DFT results

Q: What does HSE06 give for HgMg$_3$SeTe$_3$ (space group No. 156) (remark: without LO-TO splitting)?
A: The top zone-centre optical mode is 298 1/cm.

Q: What does SCAN give for fcc Ca (space group Fm-3m) (-1.5% uniaxial strain along [111])?
A: The D(E) averaged from about 0.2 eV below to about 0.2 eV above E$_F$ is 1.160 states/eV per atom, the average Fermi velocity is 4.378 10⁵ m/s, the free-carrier plasma energy averaged over all directions is 4.639 eV, the intraband plasma energy for polarisation parallel to the basal plane is 4.596 eV, the ω$_p$ ∥ c is 4.723 eV and the direction-averaged ρλ is 12.50 10⁻¹⁶ Ω m².

Q: What does r2SCAN give for Al$_3$As$_3$InSb (space group No. 156)?
A: The CBM effective mass is 0.12 m0.

Q: What does PBEsol give for Cu2CdSiS4 (space group Pmn21) (remark: without LO-TO splitting)?
A: The top zone-centre optical mode is 512 1/cm.

Q: What does PBEsol give for Br$_3$ClRb$_4$ (space group No. 221) (-2.4% [110] uniaxial strain)?
A: The E(ε) − E(0) is 0.975 meV per atom and the stress along the uniaxial loading direction (positive for tension) is -0.331 GPa.

Task: estimate the HSE06 result for lead scandium niobate (Pb$_2$ScNbO$_6$) (space group No. 148).
Answer: calculated minimum vertical band gap 3.865 eV
As measured, Pb2ScNbO6 (alloy, Pm-3m) has a band gap of 3.2 eV (optical absorption edge).

Q: What does PBEsol give for Al$_5$C$_3$N (space group No. 186) ((10-10) in-plane biaxial strain of -3%) (remark: without LO-TO splitting)?
A: The top zone-centre optical mode is 932 1/cm.
Measurements on unstrained Al5C3N (P63mc) find a highest zone-centre phonon of 855 cm⁻¹ (powder, Raman backscattering).

Q: What does r2SCAN give for cubic indium oxide?
A: The lowest Γ-point phonon frequency excluding acoustic modes (imaginary reported as negative) is 98.10 1/cm, the relative permittivity ε$_r$ (electronic contribution, averaged over directions) is 4.317, the direction-averaged n(0) is 2.078 and the birefringence (n$_e$ − n$_o$) is 0.000.
Experiment gives it an electronic permittivity of 4.08 (single crystal) and a refractive index of 2.08 (cubic, Tl2O3 type, at 589.3 nm).

Task: estimate the r2SCAN result for the Hf-Au-Cu-In compound HfAuCuIn (space group No. 216).
Answer: bulk resistivity at room temperature 22 uOhm cm

Q: What does PET-OMAD-S (machine-learned potential) give for orthorhombic lead fluoride?
A: The Θ$_D$ (elastic) is 174.6 K.
When PbF2 (cubic, Fm-3m) is measured, the Debye temperature is 219 K.

Q: What does HSE06 give for magnesium yttrium nitride (MgY$_3$N) (space group No. 221) (+3% biaxial strain parallel to (001), zero out-of-plane strain)?
A: The lowest Γ-point phonon frequency excluding acoustic modes (imaginary reported as negative) is 115.2 1/cm.

Q: What does HSE06 give for osmium ruthenium iron phosphide (OsRuFe$_2$P$_8$) (space group No. 12) (+2% [001] uniaxial strain)?
A: The lowest Γ-point phonon frequency excluding acoustic modes (imaginary reported as negative) is 122.2 1/cm.